VReFe₄ (space group No. 216), -2% equibiaxial strain in (001)
functional: MACE-MPA-0 (machine-learned potential)
atomic volume: 11.7 Å3/atom

Ba3Ge2Si2 (space group Immm), +2.25% biaxial strain in the (001) plane
functional: r2SCAN meta-GGA
atomic volume: 30.4 Å3/atom

La4Ru4AlGa (space group C2)
functional: GGA-PBEsol
atomic volume: 21.2 Å3/atom

Pt₅NiGeSi₂ (space group No. 119)
functional: PET-OMat-S (machine-learned potential)
atomic volume: 15.7 Å3/atom

TaTi2C2 (space group P63/mmc)
functional: GGA-PBEsol
atomic volume: 12.5 Å3/atom

silver(I) tricyanomethanide (space group No. 46), +0.8% equibiaxial strain in (010)
functional: MACE-MPA-0+D3(BJ) (machine-learned potential)
atomic volume: 15.0 Å3/atom

Hg₂SnSiP₄ (space group No. 40)
functional: GGA-PBEsol
atomic volume: 23.0 Å3/atom

Y₄Pt₄Ga (space group No. 12)
functional: SevenNet-0 (machine-learned potential)
atomic volume: 21.8 Å3/atom

cubic thallium cadmium trifluoride
functional: MS1
atomic volume: 17.8 Å3/atom

Sc₄TeS₂ (space group No. 63)
functional: SevenNet-0 (machine-learned potential)
atomic volume: 20.4 Å3/atom

LaY₃Co₂In₂ (space group No. 8)
functional: r2SCAN meta-GGA
atomic volume: 24.6 Å3/atom

In2Ga2N3As (space group R3m)
functional: vdW-DF-C09
atomic volume: 16.4 Å3/atom

Hg₄STe₃ (space group No. 215), +1.5% equibiaxial strain in (001)
functional: Stillinger-Weber (force field)
atomic volume: 31.7 Å3/atom

Cu₃TeF₈ (space group No. 21)
functional: DFT-LDA
atomic volume: 13.6 Å3/atom

Pb₃Ge₇ (space group No. 119)
functional: r2SCAN meta-GGA
atomic volume: 28.0 Å3/atom

Tl2MnSnTe4 (space group I-42m), +2% biaxial strain in the (001) plane
functional: MACE-MPA-0 (machine-learned potential)
atomic volume: 35.4 Å3/atom
experiment: unstrained Tl2MnSnTe4 (I-42m): volume 31.72 Å³/atom (175 K, diffraction)

C₄H₉NO₂Se (space group No. 2), [010] axis strained uniaxially by +1%
functional: r2SCAN+D3(BJ)
atomic volume: 8.9 Å3/atom

Al4Te3Se3 (space group Cm)
functional: r2SCAN meta-GGA
atomic volume: 30.6 Å3/atom

Sr₃CdO₄ (space group No. 221)
functional: MACE-MPA-0 (machine-learned potential)
atomic volume: 16.5 Å3/atom

FeC₆Ge₂N₆ (space group No. 147)
functional: r2SCAN+rVV10
remark: doubtful: the cell's symmetry or starting geometry may have kept it from a lower structure
atomic volume: 15.6 Å3/atom

Ba2TlNbO6 (space group R-3), -0.8% uniaxial strain along [0001]
functional: r2SCAN meta-GGA
atomic volume: 14.9 Å3/atom

Sc₄SiSe₂S (space group No. 47)
functional: GGA-PBEsol
atomic volume: 19.0 Å3/atom

YBiO2Se (space group Cmcm), +1.2% biaxial strain in the (100) plane
functional: PET-OMAD-S (machine-learned potential)
atomic volume: 17.8 Å3/atom

MgHgMn₂Te₄ (space group No. 160)
functional: HSE06 hybrid DFT
remark: not the ground state
atomic volume: 33.7 Å3/atom